Simulation summary

When Ni$_{2}$FeHf$_{3}$ (space group Cmmm, no. 65) is calculated with r2SCAN meta-GGA, the Fe magnetic moment is 1.57 Bohr magnetons.
We ran r2SCAN meta-GGA on AlPtRhNi (space group I$\bar{4}$m2, no. 119) and found that its Ni magnetic moment is 1.00 Bohr magnetons, its Rh magnetic moment is 0.40 Bohr magnetons and its Pt magnetic moment is 0.17 Bohr magnetons.
When TlEu(SO4)2 (space group P2/c) is calculated with r2SCAN meta-GGA, the Eu magnetic moment is 6.00 Bohr magnetons.
We ran r2SCAN meta-GGA on InMnAg$_{2}$S$_{4}$ (space group I$\bar{4}$, no. 82) and found that its Mn magnetic moment is 3.87 Bohr magnetons and its S magnetic moment is -0.06 Bohr magnetons.
We ran r2SCAN+U on NiN$_{3}$O$_{9}$ (space group Ima2, no. 46) and found that its Ni magnetic moment is 1.50 Bohr magnetons.
When CsFePO4·6H2O (space group P1) is calculated with r2SCAN+U, the Fe magnetic moment is 3.52 Bohr magnetons.
We ran r2SCAN+U on CH$_{3}$CeO$_{7}$S (space group P4$_{3}$, no. 78) and found that its Ce magnetic moment is 0.95 Bohr magnetons.
We ran r2SCAN+U on CrMnAsO$_{6}$ (space group P4$_{2}$nm, no. 102) and found that its Mn magnetic moment is 2.50 Bohr magnetons and its Cr magnetic moment is -2.34 Bohr magnetons.
We ran r2SCAN+U+rVV10 on Mn2I3Br3 (space group Pm) and found that its Mn magnetic moment is 4.42 Bohr magnetons.
We ran r2SCAN meta-GGA on Pt$_{3}$RhNi$_{2}$ (space group Cmmm, no. 65) and found that its Rh magnetic moment is 0.98 Bohr magnetons.
We ran r2SCAN meta-GGA on IrNiCrV (space group Pmmm, no. 47) and found that its V magnetic moment is -0.89 Bohr magnetons, its Cr magnetic moment is 2.27 Bohr magnetons and its Ni magnetic moment is -0.07 Bohr magnetons.
When Sc$_{2}$La$_{2}$Ge$_{2}$O (space group I4/mmm, no. 139) is calculated with r2SCAN meta-GGA, the La magnetic moment is 0.19 Bohr magnetons, the Sc magnetic moment is 0.09 Bohr magnetons and the Ge magnetic moment is -0.03 Bohr magnetons.
When C$_{16}$H$_{32}$N$_{6}$NiO$_{14}$ (space group P$\bar{1}$, no. 2) is calculated with r2SCAN+rVV10, the Ni magnetic moment is 1.68 Bohr magnetons.
In the lab, CuRh2O4 (I41/amd) shows an ordered moment of 0.56 μB (tetragonally distorted spinel, powder, for Cu, 4 K, neutron scattering). We ran r2SCAN meta-GGA on CuRh2O4 (space group I41/amd) and found that its Cu magnetic moment is 0.43 Bohr magnetons, its Rh magnetic moment is 0.13 Bohr magnetons and its O magnetic moment is 0.07 Bohr magnetons.
When IrCo$_{5}$ (space group Pmmn, no. 59) is calculated with r2SCAN meta-GGA, the Ir magnetic moment is 0.83 Bohr magnetons.
When CsNa2MoF6 (space group P21/c) is calculated with r2SCAN+U, the Mo magnetic moment is 1.73 Bohr magnetons.
When Ag$_{2}$LaTeO$_{6}$ (space group P2$_{1}$/c, no. 14) is calculated with r2SCAN meta-GGA, the Ag magnetic moment is 0.22 Bohr magnetons.
We ran r2SCAN+U on Li2NpF8 (space group I4/mmm) and found that its Np magnetic moment is 0.95 Bohr magnetons.
We ran r2SCAN meta-GGA on AuZr$_{4}$C$_{3}$ (space group P6$_{3}$/mmc, no. 194) and found that its Au magnetic moment is 0.04 Bohr magnetons.
We ran r2SCAN+U on LiSrMoF6 (space group P312) and found that its Mo magnetic moment is 1.75 Bohr magnetons and its F magnetic moment is 0.03 Bohr magnetons.
We ran r2SCAN meta-GGA on CoMn$_{2}$B$_{2}$ (space group Cmmm, no. 65) and found that its Mn magnetic moment is 2.71 Bohr magnetons, its Co magnetic moment is 1.74 Bohr magnetons and its B magnetic moment is -0.11 Bohr magnetons.
We ran r2SCAN meta-GGA on AlFeNi$_{2}$ (space group Fm$\bar{3}$m, no. 225) and found that its Ni magnetic moment is 0.41 Bohr magnetons, its Fe magnetic moment is 3.09 Bohr magnetons and its Al magnetic moment is -0.03 Bohr magnetons.
We ran r2SCAN meta-GGA on RuCoSc$_{6}$ (space group I4/mmm, no. 139) and found that its Co magnetic moment is 1.38 Bohr magnetons and its Ru magnetic moment is 0.23 Bohr magnetons.
We ran r2SCAN+U on Mn$_{3}$OF$_{8}$ (space group P$\bar{1}$, no. 2) and found that its O magnetic moment is -0.06 Bohr magnetons.
When FeWB$_{2}$ (space group Amm2, no. 38) is calculated with r2SCAN meta-GGA, the W magnetic moment is 0.09 Bohr magnetons and the Fe magnetic moment is 2.18 Bohr magnetons.
When CrMn$_{3}$Na$_{3}$S$_{8}$ (space group R$\bar{3}$m, no. 166) is calculated with r2SCAN meta-GGA, the Mn magnetic moment is 3.61 Bohr magnetons and the Cr magnetic moment is 2.75 Bohr magnetons.
When GdLuS3 (space group Cmcm) is calculated with r2SCAN meta-GGA, the Gd magnetic moment is 6.97 Bohr magnetons.
When Ti3VIr (space group Pm-3m) is calculated with r2SCAN meta-GGA, the V magnetic moment is 1.89 Bohr magnetons and the Ir magnetic moment is 0.06 Bohr magnetons.
We ran r2SCAN+U+rVV10 on VNa$_{3}$Br$_{6}$ (space group C2, no. 5) and found that its V magnetic moment is 1.86 Bohr magnetons.
When GaInNiF$_{6}$ (space group P312, no. 149) is calculated with r2SCAN+U, the Ni magnetic moment is 1.75 Bohr magnetons.
When Pu$_{3}$CdTl$_{4}$O$_{12}$ (space group Im$\bar{3}$m, no. 229) is calculated with r2SCAN meta-GGA, the Pu magnetic moment is 2.01 Bohr magnetons.
We ran r2SCAN meta-GGA on PaPu6O12 (space group R-3) and found that its Pa magnetic moment is 0.08 Bohr magnetons and its Pu magnetic moment is 4.21 Bohr magnetons.